DFT results

formula; space group; case; theory; remark; result; experimental value
Pb7S5Te2; C2/m; -1.5% uniaxial strain along [010]; LDA; doubtful: the gap is so narrow that the bands may be crossed or inverted; theoretical electronic band gap 0.12 eV; -
YInAl2N4; No. 123; -; r²SCAN; doubtful; hole effective mass mh* harmonically averaged over directions 0.720 mₑ; -
VNi3Te8; -; sheet; r²SCAN; not the ground state; magnetization M 0.16 μB/atom; -
cubic lithium bismuthide; -; -; revPBE+D3(BJ); -; theoretical electronic band gap 0.40 eV; band gap 0.7 eV (thermal gap)
Sn5Ge3; P-43m; +2.4% biaxial strain in the (001) plane; LDA; -; "average DOS within approximately ±0.2 eV of the Fermi level 0.075 states/eV per atom; E(ε) − E(0) 7.782 meV atom⁻¹; average of the two in-plane principal stresses (tension taken as positive) 1.809 GPa"; -
Ni6BSi2; No. 189; biaxially strained by -1% in the (0001) plane; PBE; -; "average DOS within approximately ±0.2 eV of the Fermi level 0.443 states/eV per atom; E(ε) − E(0) 1.016 meV atom⁻¹; average of the two in-plane principal stresses (tension taken as positive) -1.572 GPa"; -
strontium zinc tungstate; No. 14; under uniaxial strain of -1.5% in the [010] direction; HSE06@PBE; -; theoretical electronic band gap 4.95 eV; -
SnCuPF; No. 123; -; PBEsol; without LO-TO splitting; top zone-centre optical mode 378 cm⁻¹; -
NbS2; -; sheet, +6% biaxial strain in its plane; MACE-MPA-0 (machine-learned potential); -; lowest zone-center optical phonon frequency (negative if imaginary) 150.7 cm⁻¹; -
silicon; -; -; PET-OMat-S (machine-learned potential); -; energy with respect to the hexagonal diamond structure -7.18 meV atom⁻¹; -
AlGa3P4; P-43m; -1.2% biaxial strain in the (001) plane; PET-MAD-S 1.6 (machine-learned potential); -; "E(ε) − E(0) 2.418 meV atom⁻¹; average of the two in-plane principal stresses (tension taken as positive) -1.597 GPa"; -
NaBaHfBiO6; No. 131; -; PBE; doubtful; hole effective mass mh* harmonically averaged over directions 2.019 mₑ; -
LaNbS4; No. 8; -; PBE; doubtful; average DOS within approximately ±0.2 eV of the Fermi level 0.289 states/eV per atom; -
MgYAuIn; No. 216; -; PBE; -; cell volume per atom 22.4 Å³/atom; -
Co3CdN; Pm-3m; -; PBEsol; -; "average DOS within approximately ±0.2 eV of the Fermi level 0.963 states/eV per atom; degree of spin polarisation around EF -48.14 %; largest atomic spin magnetic moment 1.026 μ_B; orientationally averaged unscreened plasma frequency 3.585 eV; bulk resistivity × MFP, directional mean 10.87 10⁻¹⁶ Ω m²"; -
body-centered tetragonal lithium boron nitride; -; -; LDA; doubtful: it includes the strain energy of another functional's geometry; formation energy -1.05 eV per atom; Li3BN2 (P42/mnm): formation enthalpy -534 kJ/mol (give or take 0.029)